Computed values

[r2SCAN] Na2Pb(C2O4)2 (space group C2/c): theoretical Eg = 3.42 eV
[HSE06] Zr2ON2 (space group C2/m): theoretical Eg = 2.89 eV
[HSE06] orthorhombic silicon phosphide: theoretical Eg = 1.85 eV [measured: band gap 1.71 eV]
[HSE06] MgSnBi2 (space group I-42d): theoretical Eg = 0.00 eV
[r²SCANh] Ag16Ga7Al8VS32 (space group I-4): theoretical Eg = 2.54 eV
[HSE06] Ba2MoO4 (space group I4/mmm): theoretical Eg = 0.00 eV
[HSE06] BaAu2SnS4 (space group C222_1): theoretical Eg = 1.66 eV
[r²SCANh] NaYTe4 (space group P4/nbm): theoretical Eg = 0.74 eV
[r2SCAN] CsCl-type LaCd: theoretical Eg = 0.00 eV
[HSE06] UCl4F (space group I4/m): theoretical Eg = 3.62 eV
[HSE06] Cu2SiSeS2 (space group Cmc2_1): theoretical Eg = 2.22 eV
[r2SCAN] Hf3CN2 (space group Immm): theoretical Eg = 0.00 eV